Calculated properties

TaNbO5 (P2/m), N substituting for O (next to 2 Nb), 1 in 20
functional: SevenNet-l3i5 (machine-learned potential)
substitution energy: 4.16 eV

MgZnSiS4 (Imma)
functional: MACE-MPA-0 (machine-learned potential)
E_form: -0.71 eV atom⁻¹

AlB2-type B2Y, C substituting for B (C(B)), 1 in 16
functional: PW91
DOS within ~0.4 eV of EF: 0.311 states/eV per atom

chalcopyrite AgAlTe2
functional: r2SCAN
calculated E_gap: 1.68 eV
measured: band gap 2.3 eV